First-principles data

[r2SCAN] CsRbLiInH6 (space group P3m1, trigonal), biaxial ε_∥ = -1.6%, (0001) plane: calculated smallest direct gap = 2.291 eV
[r2SCAN] SrLaPt2Ga2 (space group P-3m1, trigonal): density = 8.896 g/cm³, mean distance to the nearest neighbour = 2.778 Å, lattice constant a = 4.387 Å, lattice constant c = 8.467 Å, mean distance from the La site to its 12 nearest neighbours = 3.231 Å
[rVV10] ordered Mg0.125Zn0.875O (space group P3m1, trigonal), biaxial ε_∥ = +1.5%, (0001) plane: calculated smallest direct gap = 0.955 eV
[SevenNet-0 (machine-learned potential)] TaPd (space group P4/nmm), +1.6% uniaxial strain along [100]: volume = 16.8 Å³ per atom
[r2SCAN] Ga2SSe2 (space group Imm2, orthorhombic): volume = 24.3 Å³ per atom
[WC] full-Heusler Co2FeSi, biaxial ε_∥ = +1.5%, (001) plane: density of states within about 0.2 eV of the Fermi level = 1.159 states/eV per atom, mean Fermi velocity = 2.141 10⁵ m/s, spin polarisation near the Fermi level = -67.25 %, largest spin moment on one atom = 2.741 μB [lab value: unstrained Co2FeSi (L2_1 full Heusler, Fm-3m): ordered moment = 2.6 μB (for Fe, 300 K, XMCD at L2)]
[PBEsol] RbLiZnF6 (space group P312, trigonal), with the lattice vectors of RbLiHgF6 (remark: doubtful: a missing or small moment may come from starting with too little spin, or none): lowest optical phonon at the zone centre (negative if imaginary) = 53.19 cm⁻¹
[AM05] V2TiMoSi4 (space group Pmm2): volume = 13.6 Å³ per atom